LDA predicts that wurtzite boron nitride (4 GPa) has a static εr of 6.6. In experiments on BN (phase not stated) at ambient pressure, the static permittivity is 4.15 (283 K, at 1 MHz).
LDA predicts that a sheet of VNbS4 (-2% uniaxial strain along a shortest lattice vector) (remark: doubtful) has a strain energy of 3.649 meV atom⁻¹ and a uniaxial membrane stress (negative in compression) of -2.125 N/m.
PET-OMat-S (machine-learned potential) gives Au5Co3 [P4mm] a cell volume per atom of 15.4 Å³/atom.
EAM (force field) gives D019 trititanium aluminide (biaxially strained by -1.5% in the (0001) plane) (remark: without LO-TO splitting) a highest optical phonon frequency at Γ of 404 cm⁻¹.
PBE gives BaMnO3 [Pm-3m] a cell volume per atom of 12.1 Å³/atom. Measurements on BaMnO3 (P63/mmc) find a volume of 13.54 Å³/atom (diffraction).
PET-OMAD-S (machine-learned potential) gives Mo [Im-3m] (+0.8% biaxial strain in the (001) plane) a strain energy of 2.774 meV atom⁻¹ and a mean in-plane stress σ∥ (positive = tensile) of 3.577 GPa.
Stillinger-Weber (force field) gives ordered ZnS0.4Se0.4Te0.2 [I-4m2] a GH of 30.50 GPa, an E_Hill of 81.67 GPa, a c11 of 143.5 GPa, a c12 of 55.40 GPa, a c13 of 65.10 GPa and a c33 of 106.5 GPa.
PBEsol gives Ga2InLuO6 [P-3m1] a cell volume per atom of 11.6 Å³/atom.